{"compound": "AgAsRb₂S₄", "space_group": "P1̄", "method": "r2SCAN+D3(BJ)-ATM", "computed widest gap in the density of states around E_F [eV]": 1.961, "computed ε(lowest unoccupied) − ε(highest occupied) [eV]": 1.961}
{"compound": "PtS₅Se₃Sn₃", "space_group": "Pm", "system": "point defect N_S (site 1 of 5), site fraction 1/10", "method": "DD-RSH-CAM", "computed widest gap in the density of states around E_F [eV]": 1.386, "computed ε(lowest unoccupied) − ε(highest occupied) [eV]": 1.386, "total magnetization of the cell [μ_B]": 1, "maximum local spin moment [μ_B]": 0.825}
{"compound": "AgZnPS4", "space_group": "I-4", "system": "As substituting for P, 1 in 5", "method": "DFT-PBEsol", "computed widest gap in the density of states around E_F [eV]": 1.617, "computed ε(lowest unoccupied) − ε(highest occupied) [eV]": 1.617, "observed": "undoped AgZnPS4 (Pna21): optical gap = 2.76 eV (at an unstated temperature)"}
{"compound": "CoO₂Rb₅Te", "space_group": "P4/mmm", "method": "DFT (r2SCAN)", "computed widest gap in the density of states around E_F [eV]": 0.873, "computed ε(lowest unoccupied) − ε(highest occupied) [eV]": 0.596}